Calculated properties

HfRu₆Ge₄ (P6̄m2) | r2SCAN meta-GGA | density: 10.81 g/cm³ | mean distance to the nearest neighbour: 2.495 Å | lattice constant a: 7.084 Å | lattice constant c: 3.801 Å | mean distance from the Ru site to its first shell of neighbours: 2.638 Å
Li2Si3O7 (Pbcm), -1.6% uniaxial strain along [100] | DFT (PBEsol) | energy relative to the unstrained cell: 0.809 meV/atom | uniaxial stress, positive in tension: -1.336 GPa
Ni₃Al₃Co₂ (Pm) | DFT (PBEsol) | volume: 11.4 Å³/atom
C3H9ClPb (P21/m), at 4 GPa | MN12-SX | theoretical band gap: 5.05 eV
MnScCl₅ (C2/c), udud magnetic order | r2SCAN meta-GGA | largest spin moment on one atom: 4.272 μB | energy relative to the parallel start: -1.810 meV per Mn atom
palladium diselenide (PdSe₂) (Pa3̄), uniaxially strained by +1% along [010] | LDA+SOC | energy relative to the unstrained cell: -0.033 meV/atom | uniaxial stress, positive in tension: 0.203 GPa
Hg8Ag (I4/mmm) | PET-OMAD-S (machine-learned potential) (remark: doubtful: it relaxed to a cell whose proportions differ from the given one's by over 8%; without LO-TO splitting) | highest zone-center phonon frequency: 86 cm-1
Sn₃Mg₄ (Immm), at 2 GPa | optB88-vdW | density of states within about 0.2 eV of the Fermi level: 0.390 states/eV per atom
CoSr₂Ge (R3m), uniaxially strained by +2% along [0001] | r²SCAN+rVV10 | density of states within about 0.2 eV of the Fermi level: 0.986 states/eV per atom | energy relative to the unstrained cell: 1.619 meV/atom | uniaxial stress, positive in tension: 0.862 GPa
Ba3CoNb2O9 (P-3m1), +6.75% shear strain between [0001] and [11-20] | PBEsol+DMFT | largest lasting moment of a d shell in the paramagnet: 2.836 μB | largest instantaneous moment of a d shell: 2.874 μB
Pb₃BeS₂Se₂ (R3m) | OFR2 | mean electron effective mass: 0.79 m_e
Pd₆AlHf (P4/mmm) | DFT (PBEsol) | density of states within about 0.4 eV of the Fermi level: 0.497 states/eV per atom
Be8HfTi3 (Fmmm) | HSE06 hybrid DFT (remark: doubtful: it includes the strain energy of another functional's geometry) | formation energy: -0.16 eV/atom
PtCoSi (P4/nmm) | PET-OMat-S (machine-learned potential) (remark: without LO-TO splitting) | highest zone-center phonon frequency: 431 cm-1
double perovskite Mn₂NdBaO₆ | HSE06 hybrid DFT | net magnetic moment: 1.00 μB/atom
HfPo (F4̄3m) | PET-MAD-S 1.6 (machine-learned potential) | volume: 36.3 Å³/atom; vs experiment: HfPo (P63/mmc): volume = 23.95 Å³/atom (diffraction)
Mg3Zn4Te7 (Cm) | DFT (PBEsol) | mean electron effective mass: 0.12 m_e
AlTiO₃ (Pnma), uniaxially strained by -1.5% along [010] | r2SCAN meta-GGA | largest spin moment on one atom: 0.922 μB | energy relative to the unstrained cell: 1.518 meV/atom | uniaxial stress, positive in tension: -3.562 GPa
Pd₇V₃ (C2/m), ferromagnetic configuration | r2SCAN meta-GGA | formation energy: -0.26 eV/atom
pyrochlore sodium tantalum oxide | LAK | theoretical smallest direct gap: 3.403 eV; vs experiment: NaTaO3 (perovskite, Pnma): band gap = 4.0 eV (powder, solid-state synthesis at 850 °C)
manganese aluminum boride MAB phase, (100)-plane biaxial strain: -1.2% | DFT (PBEsol) | lattice constant a: 2.891 Å | lattice constant b: 10.87 Å | lattice constant c: 2.764 Å | density: 6.062 g/cm³ | mean distance to the nearest neighbour: 1.985 Å | shortest distance from Al to its first shell of neighbours: 2.236 Å; vs experiment: Mn2AlB2 (Cmmm): a = 2.921, b = 11.071, c = 2.897 Å (single crystal, 296 K, single-crystal X-ray diffraction, on the paper's own axes)
In₂Fe (Fddd) | PBEsol+SOC (remark: not the ground state) | net magnetic moment: 0.61 μB/atom
AuCs₃Ge₄ (Pmmn), uniaxially strained by -1.5% along [010] | DFT-LDA | hole mass (harmonic mean over directions): 0.452 m_e
Mg2GeO4 (I-42d), on the lattice of Mg2SiO4 | DFT (PBEsol) | theoretical band gap: 3.65 eV; vs experiment: Mg2GeO4 (spinel, Fd-3m): optical gap = 5.1 eV (film, spectroscopic ellipsometry)